LiAl2BiO6 (space group No. 146) by r2SCAN meta-GGA → mean electronic relative permittivity 4.321, long-wavelength refractive index (mean over directions) 2.079
Cs2Ca2AsSb (space group P4mm) by GGA-PBEsol → calculated smallest direct gap 1.656 eV
Sn5PbAs6 (space group Cm), on the lattice of Sn5GeAs6 by rVV10 → lowest optical phonon at the zone centre (negative if imaginary) 32.84 cm⁻¹
Pb4GeCSn2 (space group R3m) by HSE06 hybrid DFT → volume 32.0 Å³/atom
Tl6AsPO8 (space group No. 143) by GGA-PBEsol → mean electronic relative permittivity 4.744, long-wavelength refractive index (mean over directions) 2.178, birefringence (extraordinary less ordinary index) 0.055
In2Se5 (space group I4/m) by rSCAN (remark: doubtful: it includes the strain energy of another functional's geometry) → formation energy -0.44 eV/atom
Fe4Pt5 (space group No. 139) by MACE-MPA-0 (machine-learned potential) (remark: doubtful: the cell is unstable against strain in DFT) → shear modulus (Hill average) 89.03 GPa, Young's modulus (Hill average) 233.8 GPa, elastic constant C11 334.1 GPa, elastic constant C12 117.9 GPa, elastic constant C13 171.6 GPa, elastic constant C33 286.7 GPa
L12 TaCo3 (space group Pm-3m), -0.75% biaxial strain in the (001) plane by HSE06 hybrid DFT → volume 11.4 Å³/atom; vs experiment: unstrained TaCo3 (Pm-3m): volume 12.36 Å³/atom (diffraction)